DFT results

perovskite-type rubidium niobate in Amm2, No. 38 by PBEsol => Debye temperature from elastic constants 424.1 K
CaRh2P2 in I4/mmm, No. 139 by PBE => c-axis resistivity scaling figure of merit (ρ_0λ) 13.99 10⁻¹⁶ Ω m²
α-FePO4 in P3121 by r2SCAN (remark: not the ground state) => V/N 13.8 Å³ per atom; vs measured: volume 13.66 Å³/atom (293 K, diffraction)
ScOH in Fddd, on the lattice of InOH by MACE-MPA-0 (machine-learned potential) => Hill-averaged shear modulus G_H 48.10 GPa, E_Hill 113.8 GPa
In3Se2S in Cm, No. 8, -1.5% biaxial strain in the (001) plane by SevenNet-0+D3(BJ) (machine-learned potential) => V/N 27.9 Å³ per atom
SiC7 in P-43m, No. 215, +2.4% biaxial strain in the (001) plane by GFN1-xTB (tight binding) => V/N 7.2 Å³ per atom
rhombohedral bismuth, +1.5% biaxial strain in the (0001) plane by PET-MAD-S 1.6 (machine-learned potential) => lowest zone-center optical phonon frequency (negative if imaginary) 79.37 cm-1
WMoCuAl5 in P4/mmm, No. 123, +1.6% biaxial strain in the (001) plane by SevenNet-0 (machine-learned potential) => V/N 15.0 Å³ per atom
hcp Ni in P63/mmc by PBE => lowest zone-center optical phonon frequency (negative if imaginary) 130.9 cm-1
hexagonal Gd2O2S in P-3m1 by PBE => V/N 17.3 Å³ per atom; vs measured: volume 17.12 Å³/atom (diffraction)
β-silicon nitride, at 5 GPa by PBEsol (remark: without LO-TO splitting) => highest optical phonon frequency at Γ 1067 cm-1; vs measured: Si3N4 (beta, P63/m) at ambient pressure: highest zone-centre phonon 1045 cm⁻¹ (ceramic, 300 K, micro-Raman)
MgScGaSnN4 in Pm by PBE0 => calculated energy band gap 3.18 eV
AuCuSn8 in C222, +2% uniaxial strain along [100], other dimensions held by PBE (remark: doubtful) => DOS near E_F (about ±0.2 eV) 0.462 states/eV per atom
β-tin nitride in P63/m, No. 176 by revPBE => calculated direct gap E_g,dir 0.290 eV; vs measured: Sn3N4 (γ, spinel, Fd-3m): band gap 1.6 eV (direct, approximate)
Ni2TaSi in P4mm by PET-OMat-S (machine-learned potential) => K_0 192 GPa
WSTe, freestanding sheet, +0.5% biaxial strain in its plane by PET-MAD-S 1.6+D3(BJ) (machine-learned potential) => energy difference ΔE with respect to the unstrained lattice 0.761 meV atom⁻¹, mean in-plane 2D stress (positive = tensile) 0.744 N/m
Na2YSe2F in Cmmm, No. 65 by SevenNet-0 (machine-learned potential) => lowest zone-center optical phonon frequency (negative if imaginary) 40.65 cm-1
PtGeAs in F-43m, No. 216 by MACE-MPA-0 (machine-learned potential) => K_0 120 GPa
SnGeSeTe in Pm, No. 6 by r2SCAN (remark: doubtful: it includes the strain energy of another functional's geometry) => formation energy -0.19 eV/atom
GaAl2AsSb2 in P3m1, No. 156 by PET-OMAD-S (machine-learned potential) => K_0 54 GPa
SnGe4 in I-4m2, No. 119, +0.75% shear strain between [100] and [001] by SevenNet-l3i5 (machine-learned potential) => energy difference ΔE with respect to the unstrained lattice 0.094 meV atom⁻¹, shear stress σ_s 0.155 GPa
LiScMn2O4 in Pmmm by rigid-ion Morse (force field) (remark: doubtful: it relaxed to a cell whose proportions differ from the given one's by over 8%) => V/N 11.6 Å³ per atom
GeCrTe3, freestanding sheet by LDA => electron affinity 4.92 eV
In3P2As in P-3m1, No. 164 by r2SCAN => DOS near E_F (about ±0.2 eV) 0.449 states/eV per atom
CuAu-ordered CuInTe2 in P-4m2 by PET-MAD-S 1.6 (machine-learned potential) => total-energy difference E − E_I-42d 0.750 meV atom⁻¹
CdSnO2 in P4mm, No. 99, at 1 GPa by r²SCAN+rVV10 => effective mass of electrons 0.33 m0
CaAl2Ge2 in P-3m1, No. 164, +1.6% uniaxial strain along [0001] by PBE => V/N 22.2 Å³ per atom; vs measured: unstrained CaAl2Ge2 (P-3m1): volume 21.68 Å³/atom (293 K, diffraction)
CrNbHfN3 in P3m1, No. 156 by r2SCAN (remark: not the ground state) => total magnetic moment per atom 0.00 μB/atom
LuAP in P63/mmc, No. 194, -1% biaxial strain in the (10-10) plane by PBEsol => energy difference ΔE with respect to the unstrained lattice 2.341 meV atom⁻¹, mean in-plane stress σ_∥ (positive = tensile) -3.085 GPa
antimony trioxide in Fdd2, No. 43 by HSEsol => calculated direct gap E_g,dir 3.759 eV; vs measured: Sb2O3 (orthorhombic, Pccn): optical gap 3.3 eV
CdSnGe2O7 in C2, No. 5, +2% uniaxial strain along [100], other dimensions held by HSE06@PBE => calculated energy band gap 3.50 eV
MoSi2C3 in P3m1, No. 156 by PET-MAD-S 1.6 (machine-learned potential) => elastic stiffness c44 101.0 GPa, Poisson's ratio from the Hill-averaged bulk and shear moduli 0.248, v_L (polycrystal) 9.007 km/s, shear sound speed (polycrystalline) 5.212 km/s, Debye temperature from elastic constants 771.6 K